DFT results

ilmenite-type MgTiO3 was studied in HSE06 hybrid DFT, where its computed band gap equals 5.34 eV. Experimentally, it has a band gap of 3.7 eV (298 K).
Ti2MoZr6N3 (C2/m) was studied in r2SCAN meta-GGA, where its mean distance from Mo to its 2 nearest neighbours equals 2.060 Å and its mean distance from Ti to its 2 nearest neighbours equals 1.996 Å.
TaSn3S4Se4 (P3m1) was studied in r2SCAN meta-GGA (remark: doubtful: it includes the strain energy of another functional's geometry), where its formation energy equals -0.58 eV/atom.
Sc6O (P-31m) (-1.5% [0001] uniaxial strain) was studied in r2SCAN meta-GGA, where its volume equals 20.8 Å³/atom.
Rh7In (Fm-3m) was studied in DFT (PBEsol), where its lowest optical phonon at the zone centre (negative if imaginary) equals 101.3 cm⁻¹.
Within HSE06 hybrid DFT, SnGeSi (Cm) is found to have an energy of mixing from Ge2Si and Sn2Si in the Imma structure of 8.896 meV/atom.
1T-NbTe2 (P-3m1) was studied in vdW-DF2, where its volume equals 31.4 Å³/atom. Experimentally, NbTe2 (C2/m) has a volume of 26.20 Å³/atom (diffraction).
Within SevenNet-l3i5 (machine-learned potential), PbB2ZrO6 (R-3) is found to have a bulk modulus of 102 GPa.